First-principles data

With CHGNet 0.3.0 (machine-learned potential), we obtain for strontium nitride bromide (Sr2NBr) in R-3m, #166 a volume of 25 Å³ per atom. Experiment gives it a volume of 24.37 Å³/atom (diffraction).

Calculations on ordered In0.5Ga0.5N in P3m1, #156 ((0001) biaxial strain, ε = -1%) with GGA-PBE yield an energy relative to the unstrained cell of 2.563 meV/atom and a mean in-plane stress, positive in tension of -2.907 GPa.

Calculations on HfMo3N4 in P2/m, #10 with SCAN yield a density of states within about 0.2 eV of the Fermi level of 0.422 states/eV per atom.

Calculations on CoNiSi4 in Imma, #74 with SevenNet-0 (machine-learned potential) yield an energy relative to the R-3m order of 0.051 meV/atom.

Calculations on sodium magnesium fluoride (NaMgF3) in Pnma, #62 (+2.25% biaxial (001) strain at constant perpendicular cell length) with PBEsol0 yield a computed smallest direct gap of 9.680 eV.

With DFT-LDA, we obtain for Ni7Si4 in P-6m2, #187 ((0001) biaxial strain, ε = +0.5%) a density of states within about 0.4 eV of the Fermi level of 0.470 states/eV per atom, an energy relative to the unstrained cell of 0.910 meV/atom and a mean in-plane stress, positive in tension of 2.559 GPa.

Calculations on NbTi2MoC4 in Cmm2 with DFT-LDA yield a computed band gap of 0.0 eV.

With GGA-PBEsol, we obtain for C15 Laves phase BaPd2 in Fd-3m, #227 (fixed BaRh2 cell) a longitudinal speed of sound in a polycrystal of 4.137 km/s, a transverse speed of sound in a polycrystal of 1.997 km/s and an elastic Debye temperature of 248.3 K.

Calculations on ordered Sn0.125Si0.375Ge0.5 in I-42m, #121 (shear strain of +1.2% between the [001] and [110] directions) with HSE06@PBE yield a computed band gap of 0.9 eV.

Calculations on ordered Sn0.25Ge0.375Si0.375 in P3m1, #156 (at 4 GPa) with PET-OMAD-S (machine-learned potential) yield a volume of 23 Å³ per atom.

With GGA-PBE, we obtain for ordered SrTi0.5Hf0.5O3 in P4/mmm, #123 (remark: doubtful: it includes the strain energy of another functional's geometry) a formation energy of -3.2 eV per atom.

With optB86b-vdW, we obtain for ordered SnS0.2SeTe0.8 in P3m1, #156 (fixed Pt5SSe5Te4 cell) (remark: doubtful: the average over energy may be far from the value at the Fermi level itself, and can even change the other way) a density of states within about 0.4 eV of the Fermi level of 0.366 states/eV per atom.

Calculations on layered LiMoO2 in R-3m with AM05 yield a computed band gap of 0.0 eV.

With GGA-PBEsol, we obtain for zinc blende hafnium carbide (remark: doubtful: the gap is so narrow that the bands may be inverted) a hole mass (harmonic mean over directions) of 0.729 m_e.

Calculations on La2YAlO6 in P4/mmm, #123 with GGA-PBEsol (remark: doubtful) yield a hole mass (harmonic mean over directions) of 0.666 m_e.

Calculations on ordered PbS0.5Se0.25Te0.25 in R3m, #160 ((0001) biaxial strain, ε = -2%) with GGA-PBE yield an energy relative to the unstrained cell of 5.529 meV/atom and a mean in-plane stress, positive in tension of -1.492 GPa.